Calculated properties

When zinc-blende GaP (space group F-43m) (-3% biaxial strain in the (111) plane, other dimensions held) is calculated with GW (G₀W₀@PBEsol), the calculated energy gap is 1.82 eV. When unstrained GaP (zincblende, F-43m) is measured, the band gap is 2.25 eV (300 K).
We ran GW (G₀W₀@PBE) on YNiSb (space group F-43m) and found that its calculated energy gap is 0.88 eV.
When Al₂AsP (space group P4̄m2) (SL with (m, n) = (2, 2)) is calculated with HSE06@PBE, the calculated energy gap is 2.14 eV.
When InBAs₂ (space group P4̄m2) is calculated with PBE, the calculated energy gap is 0.00 eV.
We ran PBEsol on InGaO2 (space group R-3m) and found that its calculated energy gap is 0.00 eV.
We ran PBE0@PBE on BN (space group P6̄m2) (biaxially strained by -3% in the (0001) plane) and found that its calculated energy gap is 6.53 eV. Measurements on unstrained BN (P-6m2) find an optical gap of 6.04 eV (deep-UV cryogenic micro-photoluminescence of the exciton).
When RuCu2 (space group I4/mmm) is calculated with PBE, the calculated energy gap is 0.00 eV.
We ran vdW-DF-C09 on Al3PN2 (space group P3m1) and found that its calculated energy gap is 0.00 eV.
When ScInN₂ (space group R3̄m) is calculated with r2SCAN+rVV10, the calculated energy gap is 2.25 eV.
We ran HSE06 on clausthalite (PbSe) and found that its calculated energy gap is 0.79 eV. When PbSe (Fm-3m) is measured, the band gap is 0.26 eV (NaCl type, at L).
When Zn₂SSe (space group P3m1) is calculated with PBEsol, the calculated energy gap is 1.47 eV.
We ran LDA on BeZnS₂ (space group P3m1) (uniaxial strain ε = -2% along [0001]) and found that its calculated energy gap is 2.96 eV.